ordered Na2AuP0.5Sb0.5 (space group Amm2); PET-OMat-S (machine-learned potential); volume per atom: 24 A^3/atom
Ba2CaScSb2 (space group P-4m2); PET-MAD-S 1.6 (machine-learned potential); volume per atom: 35 A^3/atom
BaAl2Sn2 (space group I4/mmm); PBEsol; volume per atom: 27 A^3/atom
Ta2HfW5 (space group Pmm2); PET-OMAD-S (machine-learned potential); volume per atom: 17 A^3/atom
YCd2 (space group P6/mmm); r²SCAN; volume per atom: 24 A^3/atom; vs lab value: YCd2 (P-3m1): volume 24.09 Å³/atom (diffraction)
Cd2Al2Se5 (space group P-3m1); SevenNet-l3i5+D3(BJ) (machine-learned potential); volume per atom: 24 A^3/atom
Na2LiGaI4 (space group I4/mmm); PET-OMat-S (machine-learned potential); volume per atom: 34 A^3/atom
Sr4MgSe5 (space group R-3m); PBEsol; volume per atom: 28 A^3/atom
Co2NiZnN (space group P4/mmm); r2SCAN-L; volume per atom: 11 A^3/atom
ordered Ca0.25Sr0.75S (space group P4/mmm), ε_biax = +1.5% in the (100) plane; PBEsol; volume per atom: 26 A^3/atom
CsCoS2 (space group Immm); r²SCAN; volume per atom: 29 A^3/atom
Sr2Ni2GaGe (space group P4mm); optB86b-vdW; volume per atom: 22 A^3/atom
Hf3TaO (space group Pm-3m), uniaxial [110] strain of +3%; HSE06; volume per atom: 18 A^3/atom
NiCu2 (space group I4/mmm); PET-OMAD-S (machine-learned potential); volume per atom: 11 A^3/atom
Zr2VMoGa2 (space group P-4m2); r²SCAN; volume per atom: 17 A^3/atom
ZnAlSbTe (space group R3m), +2% uniaxial strain along [1-100]; PET-OMat-S (machine-learned potential); volume per atom: 30 A^3/atom
Ba2ZrTaO6 (space group Fm-3m); PBEsol; volume per atom: 14 A^3/atom
GeZr2O6 (space group Cm); rigid-ion Morse (force field); volume per atom: 12 A^3/atom
NbRu5Si4 (space group P4/mmm); PBEsol; volume per atom: 13 A^3/atom
Mg3Au2Cu (space group Cmmm); r2SCAN+rVV10; volume per atom: 17 A^3/atom
La3LuO6 (space group P3m1); HSE06; volume per atom: 15 A^3/atom
ZnO (space group R3m); r²SCAN; volume per atom: 12 A^3/atom; vs lab value: ZnO (P63mc): volume 11.80 Å³/atom (diffraction)
InGa2B2As5 (space group R3m); PBEsol; volume per atom: 20 A^3/atom
ScZrRhCu (space group F-43m), at 6 gigapascals; r²SCAN; volume per atom: 17 A^3/atom
trigonal selenium (space group P3121), ε_biax = -3% in the (10-10) plane; r2SCAN+D4; volume per atom: 27 A^3/atom; vs lab value: unstrained Se (P3221): volume 27.10 Å³/atom (diffraction)
Cs2Na2OAt2 (space group I4/mmm); PBE0; volume per atom: 38 A^3/atom
MgCdCuInSe4 (space group Cm); SG4; volume per atom: 26 A^3/atom
PbCdSTe (space group R3m); HSE06; volume per atom: 33 A^3/atom
Mg3Pt2Au (space group P4/mmm), -1.5% biaxial strain in the (110) plane; PBEsol; volume per atom: 16 A^3/atom
La2CdSi (space group Pmmm); optB88-vdW; volume per atom: 28 A^3/atom
Mg7S3Te4 (space group Imm2); r²SCAN; volume per atom: 28 A^3/atom
Cs2SeF2Cl4 (space group I4/mmm); PET-MAD-S 1.6 (machine-learned potential); volume per atom: 29 A^3/atom